{"compound": "zircon-type scandium phosphate", "space_group": "#141", "method": "DFT (PBE)", "volume [Å^3/atom]": 10.8, "experiment": "volume 10.50 Å³/atom (diffraction)"}
{"compound": "RuAsP", "space_group": "#31", "system": "uniaxial strain ε = -1.5% along [001]", "method": "HSE06 hybrid DFT", "calculated bandgap [eV]": 1.05, "experiment": "unstrained RuAsP (phase not stated): optical gap 0.8 eV (298 K, approximate, sintered powder, diffuse reflectance)"}
{"compound": "Sc5InN6", "space_group": "#12", "method": "RPBE", "hole eff. mass (directional harmonic avg.) [m_e]": 0.402}
{"compound": "ScInGaN3", "space_group": "P-3m1", "method": "PET-OMAD-S (machine-learned potential)", "volume [Å^3/atom]": 11.0}
{"compound": "beta-mercury sulfide", "system": "lattice parameters set to CdS values", "method": "PET-OMat-S (machine-learned potential)", "bulk modulus B_0 [GPa]": 58, "experiment": "unstrained HgS (cinnabar): bulk modulus 19.4 GPa (isothermal, powder XRD)"}
{"compound": "lithium sulfide (Li2S)", "space_group": "#225", "system": "lattice parameters set to Li2Se values", "method": "DFT (PBE)", "elastic constant C44 [GPa]": 20.44, "ν_H": 0.097, "longitudinal wave speed c_L in a polycrystal [km/s]": 6.124, "S-wave velocity of the polycrystalline material [km/s]": 4.091, "Debye temperature from elastic constants [K]": 507.3}
{"compound": "ordered PtSi0.25Ge0.75", "space_group": "#146", "method": "AM05", "remark": "doubtful: it includes the strain energy of another functional's geometry", "ΔE_f [eV/atom]": -0.41}
{"compound": "Pt4Zn3Ga3", "space_group": "#10", "system": "+2.4% (001) biaxial strain", "method": "PET-OMAD-S (machine-learned potential)", "total energy per atom referenced to zero strain [meV per atom]": 10.80, "average in-plane stress (tensile positive) [GPa]": 4.266}
{"compound": "ordered ZrS0.5Se1.5", "system": "nanosheet", "method": "DFT (PBEsol)", "remark": "doubtful", "CBM effective mass [m_e]": 0.82}
{"compound": "Mn3AsC", "space_group": "#221", "method": "MACE-MPA-0 (machine-learned potential)", "remark": "not the ground state", "volume [Å^3/atom]": 12.1}
{"compound": "GaAl2B3N6", "space_group": "#8", "system": "uniaxial strain ε = +0.75% along [010]", "method": "PBE+D3(BJ)", "distance from B to its farthest first-shell neighbor [Å]": 1.563, "average lateral strain [%]": -0.082}
{"compound": "TaNbSe5", "space_group": "#74", "method": "DFT (PBE)", "DOS near E_F (about ±0.4 eV) [states/eV per atom]": 0.482}